Simulation summary

Formula & Space group & System & Theory & Remark & Result & experiment \\
\hline
La$_3$Pt$_3$Ge & P$\bar{1}$ & Zn atom occupying a Ge lattice site (ZnGe), 1 in 4 & MS0 & doubtful: it includes the strain energy of another functional's geometry & energy of substitution 0.62 eV & - \\
BaRhBiO$_6$ & P312 & - & SCAN0 & - & calculated ε(lowest unoccupied) − ε(highest occupied) 2.228 eV; highest spin moment of any atom 1.170 Bohr magnetons & - \\
monoclinic lanthanum tantalate & - & - & PBEsol & - & lattice parameter a 7.625 Å; b lattice parameter 5.529 Å; lattice parameter c 7.786 Å; conventional unit-cell parameter β 101.1 degrees & a = 7.63, b = 5.579, c = 7.822 Å (monoclinic P21/c, ceramic, 303 K, powder diffraction, on the paper's own axes) \\
MgScCu$_2$Ga$_2$ & P$\bar{3}$m1 & (11$\bar{2}$0) surface, 6.4 Å film & HISS+SOC & doubtful: it includes the strain energy of another functional's geometry & surface energy σ 1.51 J/m^2 & - \\
Nb$_2$Pd & I4/mcm & (101) surface, 9.9 Å film & AM05 & - & electronic DOS in a window of about ±0.2 eV centered on the Fermi energy 1.211 states/eV per atom & - \\
α-HGaO$_2$ & Pnma & (010) surface, 7.4 Å film & HSE12 & - & valence band maximum below the vacuum level 8.05 eV & - \\
chalcopyrite GaAs$_{0.5}$Sb$_{0.5}$ & - & (110) surface, 6.3 Å film & TASK & - & calculated band gap 0.66 eV & bulk GaAs0.5Sb0.5 (alloy, F-43m): band gap = 0.81 eV \\
ZrS$_2$Br$_2$ & - & Cl atom occupying a Br lattice site (ClBr) in a sheet, 6.25% Cl & HISS & - & calculated widest gap in the density of states around E$_F$ 2.917 eV; calculated ε(lowest unoccupied) − ε(highest occupied) 2.917 eV & - \\
HBiSe$_2$O$_6$ & - & neutral vacant O site (VO) (site 5 of 6) in a sheet, 30-atom cell & HSE06 & doubtful & valence band maximum below the vacuum level 5.53 eV & - \\
Pd$_8$Ag$_5$Au & C2/m & - & PET-OMAD-S (machine-learned potential) & - & bulk modulus B 154 GPa & - \\
CuSn$_2$ & Pnma & (100) surface, 5.3 Å film & HSE06 & doubtful & workfunction 4.18 eV & - \\
Hf$_2$MoFe$_3$ & R$\bar{3}$m & Re atom occupying a Mo lattice site (ReMo), 1 in 4 & HSE06 & not the ground state & electronic DOS in a window of about ±0.4 eV centered on the Fermi energy 0.444 states/eV per atom; spin polarisation in the vicinity of the Fermi level 20.24 %; cell spin magnetic moment 23.37 Bohr magnetons; highest spin moment of any atom 2.782 Bohr magnetons & - \\
GaAl3PSb3 & R3m & (11-20) surface, 10.6 Å film & r2SCAN & - & nearest-neighbor distance averaged over all atoms 2.538 Å; z$_{max}$ − z$_{min}$ of the slab's atomic positions 9.320 Å; closest atom–atom distance 2.312 Å & - \\
LaCu$_2$GeSi & I4mm & As atom occupying a Si lattice site (AsSi), 1 in 5 & HSE06 & - & electronic DOS in a window of about ±0.4 eV centered on the Fermi energy 0.190 states/eV per atom & - \\
Ga$_7$AlAs$_2$Sb$_6$ & Cm & neutral O interstitial defect (O$_{i}$), 32-atom cell, from the pure elements & vdW-DF & doubtful: it includes the strain energy of another functional's geometry & formation energy -1.56 eV & - \\
rock-salt lead polonide & - & (001) surface, 9.9 Å film & LAK & - & electron affinity (EA) 3.83 eV & - \\